MoSSe (space group C2/m, #12) by PBE+D3(BJ) -> volume per atom 19 Å³ per atom
B2 AlPd, neutral interstitial N atom, Al-rich environment, 32 atoms per supercell by DFT (PBE) (remark: doubtful) -> formation energy E_f 1.6 eV
Ga₃InS₂Se₂ (space group P3m1, #156) by DFT-LDA -> calculated maximum gap around the Fermi energy 0.861 eV, calculated energy of the lowest unoccupied state relative to the highest occupied state 0.861 eV
Al₃AsInP₃ (space group Cm, #8) by DFT (r2SCAN) -> InAl₃P₄–InAl₃As₄ mixing energy (I-42m endmembers as reference) 3.203 meV atom⁻¹
NbVN2 (space group Pmma), neutral N vacancy (next to 2 Nb and 4 V), 32-atom cell, from the pure elements by DFT (PBE) -> formation energy E_f 2.3 eV
C₂MoSi (space group P3m1, #156), neutral interstitial C, 32-atom cell, chemical potentials of the pure elements by rev-vdW-DF2 (remark: doubtful: it includes the strain energy of another functional's geometry) -> formation energy E_f 2.0 eV
FeCoNi (space group Imm2), (010) surface, 7.0 Å film by SevenNet-0 (machine-learned potential) -> surface formation energy 2.1 J/m^2
GaInSe₂ (space group P3m1, #156), isolated sheet, 1L nanosheet by PBE+D3 -> calculated VBM–CBM gap 1.6 eV
HfS₂Se₄Sn₂ (space group Cm, #8) by AM05 (remark: doubtful: the gap is so narrow that the bands may be inverted) -> hole eff. mass (directional harmonic avg.) 0.336 m_0
zinc-blende GaP (space group F-43m) by PBE+D3 (remark: doubtful: it includes the strain energy of another functional's geometry) -> enthalpy of formation -0.4 eV/atom [observed: formation enthalpy -100 kJ/mol, or -0.53 eV/atom (298 K, thermochemical tables)]
CoCuIrNi (space group Pmm2, #25) by PET-OMat-S (machine-learned potential) -> volume per atom 12 Å³ per atom
AlGaO₃ (space group R-3, #148), (0001)-oriented surface, film 4.4 angstroms in thickness by DFT (PBE) -> VBM depth below vacuum 5.9 eV
GeNi₂Si, (010)-oriented film, film thickness ~12 Å, plane indexed on the ordered lattice, Ta replacing the outermost Ge atoms by DFT (r2SCAN) -> E_vac − E_F 4.5 eV
NbSSe₃W (space group Pmm2, #25), Sb atom occupying a Nb lattice site (next to 4 S and 2 Se), 1/4 substitution by optB88-vdW (remark: doubtful: the cells may differ in a second way, such as a distortion that only some of them made, so their differences needn't come from the stated change) -> electronic density of states near the Fermi level (within about 0.4 eV) 0.392 states/eV per atom
PtCuAl3 (space group P3m1) by DFT-LDA -> electronic density of states near the Fermi level (within about 0.2 eV) 0.198 states/eV per atom
S₄TaV (space group P-6m2, #187), Cr atom occupying a Ta lattice site, 1/4 substitution by PBE+D3(BJ) -> electronic density of states near the Fermi level (within about 0.4 eV) 0.476 states/eV per atom, spin polarization near E_F -27.61 %, total spin moment per cell 4.574 μ_B, largest local spin magnetic moment μ_spin 1.213 μ_B
SSeZr (space group P6₃mc, #186), isolated sheet, 1L nanosheet by DFT (r2SCAN) (remark: doubtful: it includes the strain energy of another functional's geometry) -> enthalpy of formation -1.5 eV/atom
Ge₃N₈SiSn₂ (space group R-3m, #166) by DFT (PBE) -> hole eff. mass (directional harmonic avg.) 0.920 m_0, shear modulus (VRH average) 125.4 GPa, Hill-averaged Young's modulus 311.6 GPa, single-crystal elastic constant C11 416.7 GPa, single-crystal elastic constant C12 118.1 GPa, single-crystal elastic constant C13 74.33 GPa
Fe₂Hf (space group Fd-3m, #227), Zr atom occupying a Hf lattice site, 25% Zr doping by WC -> electronic density of states near the Fermi level (within about 0.4 eV) 0.921 states/eV per atom, spin polarization near E_F -10.68 %, total spin moment per cell 11.83 μ_B, largest local spin magnetic moment μ_spin 1.725 μ_B
CdO₂Zn (space group R3m, #160), (11-20)-oriented surface, film 5.0 angstroms in thickness by MACE-MPA-0+D3(BJ) (machine-learned potential) -> surface formation energy 1.0 J/m^2
NbO₈TaY₂ (space group P2, #3), neutral O vacancy (site 3 of 4), cell size N_atoms = 24 by DFT (r2SCAN) -> calculated maximum gap around the Fermi energy 2.839 eV, calculated energy of the lowest unoccupied state relative to the highest occupied state 0.947 eV
Ge2N2O (space group Cmc21), (010) surface, 11.7 Å film by HSE06@PBE -> CBM depth below vacuum 4.5 eV
α-H₂Mg (space group P4₂/mnm, #136), (100)-oriented surface, film 11.3 angstroms in thickness by DFT (PBE) -> surface formation energy 0.5 J/m^2
AsIn₄P₂Sb (space group Pm, #6) by DFT (PBEsol) -> enthalpy of formation -0.1 eV/atom
cadmoselite (CdSe) by DFT (r2SCAN) -> volume per atom 29 Å³ per atom [observed: volume 28.05 Å³/atom (diffraction)]
C₂TiW (space group R-3m, #166), (10-10)-oriented surface, film 3.5 angstroms in thickness by DFT-LDA -> electronic density of states near the Fermi level (within about 0.2 eV) 0.554 states/eV per atom
karrooite (MgO₅Ti₂), (001)-oriented surface, film 15.2 angstroms in thickness by SevenNet-0 (machine-learned potential) -> surface formation energy 1.0 J/m^2
MoNbO₆V₂ (space group R3, #146) by DFT (PBEsol) (remark: doubtful) -> D_calc 6.237 g/cm³, average distance from each atom to its closest neighbor 2.005 Å, cell length a 4.839 Å, unit cell dimension c 15.23 Å, mean bond length at the V site for 6-fold coordination 2.043 Å, mean bond length at the Nb site for 6-fold coordination 2.042 Å
InS (space group P63/mmc), sheet, 1 layer by DFT-LDA -> VBM depth below vacuum 6.4 eV
HgS₂Zn (space group P3m1, #156), (11-20)-oriented surface, film 5.9 angstroms in thickness by HSE06@PBE -> CBM depth below vacuum 3.8 eV
HfO₈TiZr₂ (space group Cmm2, #35), neutral interstitial H atom, cell size N_atoms = 24 by DFT (PBE) (remark: doubtful) -> total spin moment per cell 0.011 μ_B, largest local spin magnetic moment μ_spin 0.005 μ_B
WMoN (space group I41md), (110) surface, 4.5 Å film by DFT (PBEsol) -> surface formation energy 3.1 J/m^2